First-principles data

Q: What does SevenNet-l3i5+D3(BJ) (machine-learned potential) give for ZnTlInO4 (R3m)?
A: The GH is 34.95 GPa, the Young's modulus E in the Hill approximation is 96.14 GPa, the elastic stiffness c11 is 185.3 GPa, the elastic stiffness c12 is 124.7 GPa, the elastic stiffness c13 is 93.07 GPa and the elastic stiffness c33 is 172.2 GPa.

Q: What does r2SCAN give for ScCu2 (I4/mmm) (+1.6% biaxial strain in the (001) plane)?
A: The lowest zone-center optical phonon frequency (negative if imaginary) is 145.4 cm⁻¹.

Q: What does LDA give for Zn2SrSb2 (P-3m1, trigonal) (at 1 GPa) (remark: doubtful)?
A: The density of states within about 0.2 eV of the Fermi energy is 0.046 states/eV per atom.

Q: What does PBEsol give for Sn3SiGe2 (Imm2, orthorhombic) (+2% biaxial strain in the (001) plane)?
A: The E(ε) − E(0) is 5.461 meV atom⁻¹ and the direction-averaged in-plane stress σip (positive for tension) is 1.605 GPa.

Q: What does LDA give for AgCu2Sn (Fm-3m) (+4.5% biaxial strain in the (111) plane)?
A: The density of states within about 0.2 eV of the Fermi energy is 0.252 states/eV per atom.

Q: What does LDA give for HgIr4Mn2Ge (R-3m, rhombohedral) (-3% biaxial strain in the (0001) plane)?
A: The magnetization M is 1.00 μB/atom.

Task: estimate the PBE result for SiSbAsO7 (P63) (+2.4% biaxial strain in the (11-20) plane, other dimensions held).
Answer: average nearest-neighbor distance ⟨dNN⟩ 1.770 angstrom, minimum distance from Si to its nearest neighbors 1.784 angstrom and longest Si bond length in the first coordination shell 1.849 angstrom

Q: What does LDA give for PbCa3 (Pm-3m, cubic) (+2% biaxial strain in the (110) plane) (remark: doubtful: the average over energy may be far from the value at the Fermi level itself, and can even change the other way)?
A: The density of states within about 0.2 eV of the Fermi energy is 0.553 states/eV per atom and the average Fermi velocity is 2.088 10⁵ m/s.

Q: What does PET-MAD-S 1.6 (machine-learned potential) give for Al5GaP6 (Cm, monoclinic)?
A: The mean atomic volume is 20.5 Å^3/atom.

Q: What does RPBE+U give for a 2D slab of NiO8Cl2?
A: The conduction band minimum below the vacuum level is 4.48 eV.

Task: estimate the LDA result for B2AlN3 (P3m1).
Answer: calculated E_gap 3.01 eV

Task: estimate the rev-vdW-DF2 result for Hg2SSe (Amm2, orthorhombic).
Answer: mean atomic volume 23.8 Å^3/atom

In the lab, unstrained NbLa3O7 (phase not stated) shows a band gap of 3.9 eV (powder).
Q: What does HSE06 give for NbLa3O7 (Cmcm, orthorhombic) (+2% biaxial strain in the (001) plane)?
A: The calculated E_gap is 4.29 eV.

Task: estimate the PBE+D3(BJ) result for SnSSe (P-3m1, trigonal) (remark: without LO-TO splitting).
Answer: highest phonon wavenumber at q = 0 (without LO–TO splitting) 321 cm⁻¹

Task: estimate the revTPSS result for Sn2Si5Ge (P3m1, trigonal) (+1% uniaxial strain along [11-20]).
Answer: density of states within about 0.2 eV of the Fermi energy 0.066 states/eV per atom

Experiment gives Na2CO3 (C2/m) a highest zone-centre phonon of 1425 cm⁻¹ (film, 80 K, infrared absorption).
Q: What does PBE give for Na2CO3 (C2/m) (remark: without LO-TO splitting)?
A: The highest phonon wavenumber at q = 0 (without LO–TO splitting) is 1405 cm⁻¹.

Q: What does MACE-MPA-0 (machine-learned potential) give for Pb2ZrNbO6 (P4/mmm) (-0.75% uniaxial strain along [001])?
A: The E(ε) − E(0) is 0.550 meV atom⁻¹ and the uniaxial normal stress (compression negative) is -1.647 GPa.

Q: What does PBEsol give for TiReS2Se2 (P-6m2) (on the lattice of WReS2Se2)?
A: The magnetization M is 0.00 μB/atom.

Q: What does PBEsol give for Hg3SSeTe (Imm2, orthorhombic)?
A: The heat of formation is -0.06 eV per atom.

In experiments on Ni3Fe (Pm-3m), the saturation moment per atom is 1.2 μB (Cu3Au type, 0 K, ordered state).
Q: What does PBE give for L12 Ni3Fe (Pm-3m, cubic)?
A: The magnetization M is 1.21 μB/atom.

Task: estimate the PBEsol result for NbFeAs2Cl2 (P-6m2, hexagonal) (spins ferromagnetic) (remark: doubtful: it includes the strain energy of another functional's geometry).
Answer: heat of formation -0.51 eV per atom

Q: What does PBEsol give for GeSi4C5 (I-4, tetragonal) (-1% uniaxial strain along [110])?
A: The electron band mass is 0.30 mₑ.

Q: What does r2SCAN give for Sn3CoMn2O9 (C2/c, monoclinic)?
A: The magnetization M is 0.00 μB/atom.

Task: estimate the PBE result for a 2D slab of MoWS4 (remark: without LO-TO splitting).
Answer: highest phonon wavenumber at q = 0 (without LO–TO splitting) 446 cm⁻¹

Q: What does MACE-MPA-0 (machine-learned potential) give for tantalum dioxide (I41/a, tetragonal)?
A: The heat of formation is -2.76 eV per atom.

Q: What does PET-MAD-S 1.6 (machine-learned potential) give for CdPd2Pt (C2/m, monoclinic) (+2.25% biaxial strain in the (100) plane, other dimensions held)?
A: The direction-averaged in-plane stress σip (positive for tension) is 6.592 GPa.

Task: estimate the PBE result for Mg3CO (Cmme, orthorhombic) (at 8 GPa).
Answer: mean atomic volume 12.9 Å^3/atom

Task: estimate the r2SCAN+rVV10 result for a 2D slab of WTaS3Se.
Answer: density of states within about 0.2 eV of the Fermi energy 0.443 states/eV per atom

Q: What does PBE give for Al2RbKGe2O8 (P3, trigonal) (+2% biaxial strain in the (0001) plane)?
A: The E(ε) − E(0) is 3.814 meV atom⁻¹ and the direction-averaged in-plane stress σip (positive for tension) is 1.978 GPa.

Q: What does Tersoff (force field) give for Ge9Si (R3m, rhombohedral)?
A: The GH is 57.81 GPa, the Young's modulus E in the Hill approximation is 139.0 GPa, the elastic stiffness c11 is 160.6 GPa, the elastic stiffness c12 is 40.04 GPa, the elastic stiffness c13 is 32.91 GPa and the elastic stiffness c33 is 167.3 GPa.

Task: estimate the MACE-MPA-0 (machine-learned potential) result for Ba2SrHfTi2O9 (Cmmm).
Answer: mean atomic volume 13.4 Å^3/atom

Task: estimate the PBE result for Zn2SSe (R3m, rhombohedral).
Answer: calculated E_gap 1.54 eV